FeCl3 (ferric chloride) (#58) | r²SCAN+U+rVV10 | cell volume per atom: 21.5 A^3/atom [experiment: FeCl3 (R-3): volume 23.12 Å³/atom (diffraction)]
Li5Ni2Fe2O10 (#5) | r²SCAN+U | cell volume per atom: 8.7 A^3/atom
InCrTeO6 (#102) | r²SCAN | cell volume per atom: 11.4 A^3/atom
SnP2SeS5 (#1) | HSE06+D3 | cell volume per atom: 22.0 A^3/atom
Cd3Sc2Si3O12 (#230) | r²SCAN | cell volume per atom: 11.4 A^3/atom
MnCr2CN2 (#156) | PBE | cell volume per atom: 8.0 A^3/atom
Pb2TiVO6 (I4mm) | r²SCAN | cell volume per atom: 13.4 A^3/atom
CdAlSiN3 (Cc) | HSEsol | cell volume per atom: 11.1 A^3/atom
EuCuSn (#194) | r²SCAN+rVV10 | cell volume per atom: 24.1 A^3/atom
RhO(OH) (P212121), no spin | r²SCAN | cell volume per atom: 8.2 A^3/atom
Li3Mg2TaO6 (#70) | r²SCANh | cell volume per atom: 9.3 A^3/atom
Li2NbV3O8 (P4332) | r²SCAN+U | cell volume per atom: 10.7 A^3/atom
La2Cd7In2Bi9 (#8) | r²SCAN | cell volume per atom: 33.7 A^3/atom
TiAuGa (#216) | r²SCAN | cell volume per atom: 18.4 A^3/atom
Ba3Pt3F16 (#2) | r²SCAN | cell volume per atom: 15.4 A^3/atom
Na2PdH6 (P42/mnm) | r²SCAN | cell volume per atom: 11.8 A^3/atom